Computed values

## InGaAl2Sb4(11-20) surface (R3m), 4.4 Å film
PBEsol results
specific surface energy: 0.5 J/m^2

## WPt(1 1 0) surface (P4/mmm), 11.6 Å film
PBEsol results
N(E) within ~0.2 eV of E_F: 0.900 states/eV per atom

## CaMgGe2Si2 (R3m), Bi-for-Ge substitution (BiGe) (site 2 of 2), 1 in 8
PBEsol results
N(E) within ~0.4 eV of E_F: 0.304 states/eV per atom

## B2CSe (R3m), neutral B-on-C antisite (BC), 28-atom cell, from the pure elements
r2SCAN+rVV10 results
remark: doubtful: it includes the strain energy of another functional's geometry
formation energy: 1.2 eV

## zinc blende ZnS(1 1 0) surface, 7.7 Å film
RPBE results
EA: 3.5 eV
lab value: electron affinity 3.8 eV ((110) face, photoemission ionisation energy minus band gap)

## Hf2ZrS4Se2 (C2/m)
PBE+D3(BJ) results
remark: doubtful
electron band mass: 0.51 m_e

## MgCd2ZnO4 (Amm2), neutral Mg vacancy (VMg), 32-atom cell, from the pure elements
PBEsol results
formation energy: 8.4 eV

## wurtzite magnesium telluride (P63mc), Cu-for-Mg substitution (CuMg), 1 in 18
PBE results
a: 4.581 Å
unit cell dimension c: 7.483 Å
average distance from the dopant site to its 4 nearest neighbors: 2.642 Å
relative change in mean atomic volume: -1.343 %

## vacancy-ordered double perovskite cesium hafnium chloride(1 1 1) surface, 11.9 Å film
PBEsol results
specific surface energy: 0.1 J/m^2

## LiAlNi4Se8 (I-4m2), neutral Se-on-Ni antisite (SeNi), 28-atom cell
AM05 results
N(E) within ~0.4 eV of E_F: 0.614 states/eV per atom

## TaWMo(1 1 0) surface (I4mm), 4.5 Å film
PBEsol results
specific surface energy: 3.2 J/m^2

## PbSnSeTe(11-20) surface (R3m), 8.8 Å film
PBEsol results
EA: 3.9 eV

## ZrVTe3S5 (P1)
PBE results
remark: doubtful: this method may have relaxed the cell to another structure than the given one
formation energy per atom: -0.6 eV/atom

## Sb4SSe2Te3 (Cm)
PET-OMat-S+D3(BJ) (machine-learned potential) results
Voigt–Reuss–Hill shear modulus: 18.51 GPa
Hill-averaged Young's modulus: 47.06 GPa
Poisson's ratio (Hill): 0.271

## TiPtSi2 (Pmn21), (100) surface, 8.0 Å film
LDA results
vacuum work function: 4.5 eV

## Cd3Br4Cl2 (P-1)
r2SCAN+D4 results
remark: doubtful: it includes the strain energy of another functional's geometry
formation energy per atom: -1.3 eV/atom

## Al2B3P5 (Cm), Hg-for-B substitution (HgB) (site 3 of 3), 1 in 9
SevenNet-l3i5+D3(BJ) (machine-learned potential) results
ΔE_sub: 1.6 eV

## 2H-aluminum nitride(10-10) surface, 8.1 Å film
HSE06@PBE results
ionization potential: 6.6 eV
lab value: AlN (P63mc): ionisation energy 9.5 eV (air-exposed epitaxial film, unchanged after sputter and anneal, synchrotron ARUPS)

## NbW2CN2(11-20) surface (P-6m2), 5.8 Å film
PBE results
vacuum work function: 4.5 eV

## CoNiCu(1 1 0) surface (Imm2), 10.1 Å film
revPBE results
net magnetic moment μ: 0.8 Bohr magnetons per atom

## Al3InSbAs3 (R3m)
PBE results
bulk modulus K: 57 GPa

## niobium(1 1 0) surface (Im-3m), 4.7 Å film
revPBE results
computed E_g: 0.0 eV
lab value: bulk Nb (Im-3m): band gap 0 eV (a metal, no gap)

## GeC3O8 (C2), N substituting for O (site 4 of 4), 12.5% N
PBE+D3(BJ) results
net spin magnetic moment per cell: 1 μ_B
largest single-site spin moment (m_max): 0.936 μ_B

## Ca2SbCl (P3m1)
PBEsol results
mean atomic volume: 33 A^3/atom